Calculated properties

Au3Cu in P63/mmc was studied in LAK, where its density of states within about 0.2 eV of the Fermi energy equals 0.290 states/eV per atom.
In₃GaAs₃Bi in P4/mmm was studied in r2SCAN, where its density of states within about 0.2 eV of the Fermi energy equals 0.506 states/eV per atom.
Within PBEsol, YPd₅Al₄ in P4/mmm (ε_[100] = -0.75%, uniaxial) (remark: doubtful) is found to have a density of states within about 0.2 eV of the Fermi energy of 0.396 states/eV per atom.
PdTiNi₂Ge₂ in P6̄m2 (keeping the PdCoNi₂Ge₂ lattice) was studied in MS-B86bl, where its density of states within about 0.2 eV of the Fermi energy equals 0.615 states/eV per atom.
ordered GaAsSe₁.₅Te₁.₅ in P2/m was studied in r2SCAN, where its density of states within about 0.2 eV of the Fermi energy equals 0.270 states/eV per atom.
NbS in P-6m2 (-1% biaxial strain in the (10-10) plane) was studied in HSE06, where its density of states within about 0.2 eV of the Fermi energy equals 0.498 states/eV per atom, its mean Fermi speed equals 6.904 10⁵ m/s, its strain energy per atom equals 3.624 meV/atom and its ⟨σ_∥⟩ (tension positive) equals -3.942 GPa.
HfZrTaSe6 in Cm (on the lattice of HfZrTaS6) was studied in r2SCAN, where its density of states within about 0.2 eV of the Fermi energy equals 0.281 states/eV per atom.
Measurements on unstrained MnCo2Ge (Fm-3m) find an ordered moment of 3.25 μB (for Mn, XMCD). Within PBEsol+SOC, Heusler MnCo₂Ge (ε_biax = +1.6% in the (001) plane) is found to have a density of states within about 0.2 eV of the Fermi energy of 0.325 states/eV per atom, a maximum atom-resolved spin moment of 3.031 μB and a maximum absolute m_orb over all atomic sites of 0.029 μB.
Mo₂CoB₂ in Immm was studied in mBEEF, where its density of states within about 0.2 eV of the Fermi energy equals 0.531 states/eV per atom.
SrLa₂Cu₃Ag₃ in P6̄2m (under uniaxial strain of +1.6% in the [112̄0] direction, other dimensions fixed) was studied in TASK, where its density of states within about 0.2 eV of the Fermi energy equals 0.572 states/eV per atom.
Within HSE06, Hf₂Zr₂C₃O in R3̄m (at a pressure of 5 GPa) is found to have a density of states within about 0.2 eV of the Fermi energy of 0.231 states/eV per atom.
Cu₂CdGeSe₂Te₂ in Fmm2 (ε_[100] = -1.6%, uniaxial) was studied in r2SCAN, where its density of states within about 0.2 eV of the Fermi energy equals 0.024 states/eV per atom, its strain energy per atom equals 1.404 meV/atom and its uniaxial stress (tension positive) equals -1.064 GPa.
ZrTi₂Se₆ in P3̄1m was studied in MS-PBEl, where its density of states within about 0.2 eV of the Fermi energy equals 0.141 states/eV per atom.
Within HSE12, Fe₆InSb in P4/mmm is found to have a density of states within about 0.2 eV of the Fermi energy of 0.217 states/eV per atom, a near-E_F spin polarization of -33.97 % and a maximum atom-resolved spin moment of 3.229 μB.
Within rSCAN, BaCa₂Zn₂Ga₂ in R3̄m is found to have a density of states within about 0.2 eV of the Fermi energy of 0.407 states/eV per atom.
Within HSE06, A15 V₃Sn (under uniaxial strain of -3.6% in the [111] direction, other dimensions fixed) is found to have a density of states within about 0.2 eV of the Fermi energy of 0.815 states/eV per atom, a strain energy per atom of 12.77 meV/atom and a uniaxial stress (tension positive) of -8.322 GPa.
Within r²SCAN+D3(BJ), Hf₂SnS₅Te in P3m1 (ε_biax = +4.5% in the (0001) plane) (remark: doubtful: the average over energy may be far from the value at the Fermi level itself, and can even change the other way) is found to have a density of states within about 0.2 eV of the Fermi energy of 0.058 states/eV per atom.
Within TM, NbMnRuGa in F4̄3m (ε_biax = -4.5% in the (001) plane, all other strains zero) is found to have a density of states within about 0.2 eV of the Fermi energy of 0.790 states/eV per atom, a mean Fermi speed of 2.361 10⁵ m/s, a near-E_F spin polarization of -80.48 % and a maximum atom-resolved spin moment of 0.864 μB.
Within r2SCAN, Mn2AgSnS4 in I-4 (remark: doubtful) is found to have a density of states within about 0.2 eV of the Fermi energy of 0.591 states/eV per atom.
Within LDA (VWN), MoRh6Ga in P4/mmm is found to have a density of states within about 0.2 eV of the Fermi energy of 0.698 states/eV per atom.
Within r2SCAN, K₂MgCoH₆ in P3̄m1 (at a pressure of 10 GPa) is found to have a density of states within about 0.2 eV of the Fermi energy of 0.288 states/eV per atom.
Pt₂ZnGe₂ in P3̄m1 was studied in HSE06, where its density of states within about 0.2 eV of the Fermi energy equals 0.247 states/eV per atom.
Within r2SCAN, ZrCoNi in Cmcm is found to have a density of states within about 0.2 eV of the Fermi energy of 0.813 states/eV per atom, an arithmetic mean of the Voigt and Reuss shear moduli of 56.75 GPa, an E_VRH of 154.3 GPa, an isotropic Poisson ratio (VRH) of 0.359, a polycrystalline longitudinal sound velocity of 5.585 km s⁻¹ and an isotropic aggregate V_S of 2.619 km s⁻¹.
Within LDA, TiSe₂ in R3̄m (at a pressure of 8 GPa) is found to have a density of states within about 0.2 eV of the Fermi energy of 0.353 states/eV per atom and a mean Fermi speed of 5.072 10⁵ m/s.
BaAu₃Ni₂ in P6/mmm was studied in AM05, where its density of states within about 0.2 eV of the Fermi energy equals 0.599 states/eV per atom.
Within LDA, Au₂Pb₃ in P6₃/mmc (ε_biax = +1% in the (0001) plane) is found to have a density of states within about 0.2 eV of the Fermi energy of 0.509 states/eV per atom.
η2-AlCu in C2/m (ε_biax = +2.25% in the (001) plane, all other strains zero) was studied in LDA, where its density of states within about 0.2 eV of the Fermi energy equals 0.218 states/eV per atom.
Y2Au5P2 in P4/mmm was studied in HSE06, where its density of states within about 0.2 eV of the Fermi energy equals 0.364 states/eV per atom.
Within r2SCAN, TaNi₄ in R3̄m is found to have a density of states within about 0.2 eV of the Fermi energy of 1.151 states/eV per atom, a near-E_F spin polarization of -58.72 %, an arithmetic mean of the Voigt and Reuss shear moduli of 64.13 GPa, an E_VRH of 173.1 GPa, an elastic constant C11 of 285.3 GPa and an elastic constant C12 of 157.0 GPa.
Within LDA, AgScInAl in Pmmm (ε_[010] = +0.75%, uniaxial) is found to have a density of states within about 0.2 eV of the Fermi energy of 0.549 states/eV per atom and a mean Fermi speed of 5.948 10⁵ m/s.
Cu₂SnTe₃ in Imm2 (ε_biax = +0.5% in the (010) plane) was studied in r²SCAN+SOC, where its density of states within about 0.2 eV of the Fermi energy equals 0.096 states/eV per atom, its strain energy per atom equals 0.434 meV/atom and its ⟨σ_∥⟩ (tension positive) equals 0.470 GPa.
Ba2OsAs2 in I4/mmm was studied in PBEsol, where its density of states within about 0.2 eV of the Fermi energy equals 0.503 states/eV per atom, its near-E_F spin polarization equals -35.15 % and its maximum atom-resolved spin moment equals 0.285 μB.